DFT results

r²SCAN+rVV10 run on Ni3La4Sb8 (space group #42), point defect V_Ni⁰ (site 1 of 2), 30-atom host supercell finished: density of states within about 0.4 eV of the Fermi energy = 0.551 states/eV per atom
r²SCAN run on GaAgS2O8 (space group #12) finished: arithmetic mean of the Voigt and Reuss shear moduli = 28.85 GPa, Young's modulus (Voigt–Reuss–Hill average) = 73.91 GPa, ν (Hill average) = 0.281, vL (polycrystal) = 4.771 km s⁻¹, shear sound speed (polycrystalline) = 2.634 km s⁻¹, θD from the mean sound velocity = 378.6 K
MS-B86bl run on SiSn (space group P4322), (001) surface, 5.9 Å film, hydrogen-capped finished: ionisation energy = 5.2 eV
LDA run on BiSc5Se4 (space group #71), point defect V_Sc⁰ (site 3 of 3), 30-atom host supercell finished: density of states within about 0.4 eV of the Fermi energy = 0.552 states/eV per atom
BEEF-vdW run on Al2Cu2PdFeHf2 (space group #25), point defect Ni_Pd, 1/4 substitution finished: density of states within about 0.4 eV of the Fermi energy = 0.518 states/eV per atom, cell spin magnetic moment = 0.000 μ_B, highest spin moment of any atom = 1.530 μ_B
r²SCAN-L run on Cu4MgCa2Si3 (space group #21) finished: density of states within about 0.4 eV of the Fermi energy = 0.405 states/eV per atom
r²SCAN run on Cu3Pt (space group #139) finished: cell volume per atom = 13 Å^3/atom
HSEsol run on TiZrN(010) (space group #12), 6.3 Å thick (remark: doubtful: it includes the strain energy of another functional's geometry) finished: γ_surf = 2.5 J/m2
HSE run on AlGa5Sb6 (space group #6) finished: calculated max. energy gap near EF = 0.914 eV, calculated occupied-unoccupied gap = 0.914 eV
r²SCAN+D3(BJ) run on ordered Hf0.8Ti0.2S2 (space group #164), point defect V_Hf⁰ (site 1 of 2), relative to the pure elements, supercell of 45 atoms finished: formation enthalpy = 8.0 eV
r²SCAN run on Cu2AgO4 (space group #15), point defect Pt_Cu, 1/8 substitution finished: unit cell dimension a = 7.735 Å, length of lattice vector b = 10.18 Å, lattice parameter c = 5.510 Å, average nearest-neighbor distance at the 4-coordinate dopant site = 1.945 Å, ΔV_atom/V_atom = 1.777 %
HSE03 run on Zr2Ag3 (space group I4/mmm), (110) surface, 4.7 Å film (remark: doubtful: it includes the strain energy of another functional's geometry) finished: γ_surf = 1.4 J/m2
N12-SX run on Cs2PoBr6 (space group #225) finished: calculated max. energy gap near EF = 3.426 eV, calculated occupied-unoccupied gap = 3.426 eV
GGA-PBEsol run on MoCoCa2O6 (space group #87) finished: cell volume per atom = 11 Å^3/atom
HSE run on AgUBa3S6 (space group #167), point defect Ta_U, 1/4 substitution finished: substitutional energy = 2.6 eV
HSE run on WTi2(010) (space group #11), 11.2 Å thick finished: density of states within about 0.2 eV of the Fermi energy = 0.809 states/eV per atom
r²SCAN run on NbVO4 (space group #51) finished: highest spin moment of any atom = 1.399 μ_B
r²SCAN run on ordered Hf2TiSi1.5Ge0.5 (space group #38) finished: cell volume per atom = 17 Å^3/atom
r²SCAN+rVV10 run on Al6Ga2Co(10-10) (space group #189), 5.9 Å thick finished: γ_surf = 1.1 J/m2
r²SCAN+D3(BJ)-ATM run on VOF (space group P41212), (001) surface, 7.6 Å film finished: net magnetization = 0.7 μB/atom
HSE run on Ga3NbZr4(101) (space group #140), 9.4 Å thick (remark: doubtful: it includes the strain energy of another functional's geometry) finished: γ_surf = 1.9 J/m2
r²SCAN run on Gd3Ag3SiGe2 (space group P-6) finished: density of states within about 0.4 eV of the Fermi energy = 0.185 states/eV per atom, spin polarisation in the vicinity of the Fermi level = 5.65 %, arithmetic mean of the Voigt and Reuss shear moduli = 52.81 GPa, Young's modulus (Voigt–Reuss–Hill average) = 132.1 GPa, maximum zone-centre phonon frequency ω_max of the modelled cell = 269.2 1/cm, highest spin moment of any atom = 7.093 μ_B
r²SCAN+rVV10 run on Co3Cu (space group R-3m), (11-20) surface, 4.9 Å film (remark: doubtful: it includes the strain energy of another functional's geometry) finished: γ_surf = 2.7 J/m2
HSEsol+SOC run on IrMoZrHf(110) (space group #216), 9.2 Å thick finished: calculated bandgap energy = 0.0 eV
HSE run on ordered Pb2CdO2Br1.5Cl0.5 (space group #1) finished: calculated bandgap energy = 3.1 eV
GGA-PBEsol run on Ni6PdMn (space group #187) finished: net magnetization = 0.9 μB/atom
WC run on Zn2Hf3(101) (space group #123), 12.7 Å thick (remark: doubtful: it includes the strain energy of another functional's geometry) finished: γ_surf = 2.3 J/m2
BEEF-vdW run on CoPd2Ni5 (space group Immm), (001) surface, 22.5 Å film finished: net magnetization = 0.7 μB/atom
GGA-PBEsol run on AlCo2Si (space group #225), point defect Si_Co⁰, 32-atom host supercell finished: density of states within about 0.4 eV of the Fermi energy = 0.502 states/eV per atom, spin polarisation in the vicinity of the Fermi level = -13.05 %, cell spin magnetic moment = 7.992 μ_B, highest spin moment of any atom = 0.599 μ_B
HISS run on Zr2Lu2O7(110) (space group #12), 5.4 Å thick finished: ionisation energy = 8.1 eV
r²SCAN run on Pd6Te5S (space group #155) finished: density of states within about 0.4 eV of the Fermi energy = 0.518 states/eV per atom, energy relative to the composition-weighted average of PdTe and PdS in their P63/mmc forms = 24.34 meV atom⁻¹
GGA-PBEsol run on HfSb2 (space group #129) finished: cell volume per atom = 24 Å^3/atom; vs expt.: HfSb2 (Pnnm): volume 24.00 Å³/atom (diffraction)